Computed values

1. AuPt$_2$Sc$_3$ (space group P4/mmm, #123), neutral $\mathrm{Au_{Sc}}$ center (8-fold site), 24-atom cell, from the pure elements: DFT-HSE06 (remark: doubtful: it includes the strain energy of another functional's geometry) defect formation energy 1.45 eV
2. BiMgBaH (space group P4/nmm, #129): DFT-PBEsol elastic Debye temperature 220.9 K
3. Sn$_4$CaSe$_6$, (100) surface slab, about 9 Å thick (on the ordered crystal's own axes), with Te for the outermost Se: DFT-PBEsol density of states within about 0.2 eV of the Fermi level 0.367 states/eV per atom
4. RhTeS$_2$(11$\bar{2}$0) surface (space group R$\bar{3}$m, #166), 5.3 Å film: r2SCAN+D3(BJ)-ATM+SOC (remark: doubtful: it includes the strain energy of another functional's geometry) surface energy 0.86 J/m2
5. SnTi$_2$ZrS$_8$ (space group P2/m, #10), neutral $\mathrm{Sn_{i}}$ center, 24-atom cell, from the pure elements: r2SCAN+D3(BJ) defect formation energy 0.54 eV
6. Rb2MnI6 (space group Fm-3m): DFT-r2SCAN calculated widest gap near the Fermi level 0.938 eV, calculated gap between filled and empty levels 0.000 eV
7. A15 AuNb$_3$, $\mathrm{Sc_{Nb}}$ center, 1 in 24: DFT-r2SCAN density of states within about 0.4 eV of the Fermi level 1.079 states/eV per atom
8. Al$_2$BaGe$_2$ (space group I4/mmm, #139), $\mathrm{Si_{Ge}}$ center, 1 in 10: DFT-r2SCAN (remark: doubtful: it includes the strain energy of another functional's geometry) substitution energy 0.32 eV
9. ReOF$_2$, neutral $\mathrm{V_{F}}$ center (site 2 of 2) in a sheet, 32-atom cell: BEEF-vdW (remark: doubtful) work function 7.07 eV
10. Al$_3$ZnLa$_3$Si$_2$ (space group P$\bar{6}$2m, #189): DFT-HSE06 (remark: doubtful: it includes the strain energy of another functional's geometry) energy of formation -0.61 eV/atom
11. Sn$_2$Zn$_2$Ba$_3$ (space group C2/m, #12), $\mathrm{Sr_{Ba}}$ center (8-fold site), 1 in 12: DFT-PBEsol substitution energy 0.01 eV
12. Hg$_3$CdSTe$_3$ (space group Amm2, #38): DFT-PBEsol volume 32.1 Å³/atom
13. Fe$_4$Sb$_4$SeS$_3$ (space group P1, #1): DFT-HSE06 volume 16.5 Å³/atom
14. YbNi(010) surface (space group Pnma, #62), 9.7 Å film: DFT-HSE06 (remark: doubtful: it includes the strain energy of another functional's geometry) surface energy 1.02 J/m2
15. WAlO4 (space group Cmmm): DFT-PBEsol volume 9.9 Å³/atom; vs lab value: WAlO4 (C2/m): volume = 9.78 Å³/atom (diffraction)
16. Ag$_8$Au$_3$(100) surface (space group C2/m, #12), 13.1 Å film: DFT-PBEsol density of states within about 0.2 eV of the Fermi level 0.286 states/eV per atom
17. Si$_2$CGe(010) surface (space group Cm, #8), 10.0 Å film: DFT-PBEsol electron affinity 4.37 eV
18. YNa$_2$KI$_6$ (space group R3, #146), neutral $\mathrm{V_{Na}}$ center (site 1 of 2), 30-atom cell, from the pure elements: DFT (LDA) (remark: doubtful: it includes the strain energy of another functional's geometry) defect formation energy 3.57 eV
19. ZrSrGe$_2$O$_7$ (space group C2, #5), $\mathrm{Al_{Ge}}$ center, 1 in 6: LC-ωPBE calculated gap between filled and empty levels 7.980 eV, net spin moment of the cell 1 μB, largest spin moment on one atom 0.791 μB
20. Mo$_5$WTa$_2$N$_8$ (space group P3m1, #156): DFT-PBEsol bulk modulus 378 GPa
21. Bi2AsSe (space group R-3m), (10-10) surface, 10.6 Å film: HISS density of states within about 0.2 eV of the Fermi level 0.212 states/eV per atom
22. MoSc$_2$Si$_2$ (space group P4/mbm, #127): MS1 (remark: doubtful: it includes the strain energy of another functional's geometry) energy of formation -0.57 eV/atom
23. Cr$_2$LaP$_2$ (space group I4/mmm, #139): r2SCAN+SOC calculated band gap 0.00 eV
24. CrMo$_2$W (space group P4mm, #99), $\mathrm{Re_{W}}$ center, 1 in 8: PET-OMat-S (machine-learned potential) substitution energy 0.07 eV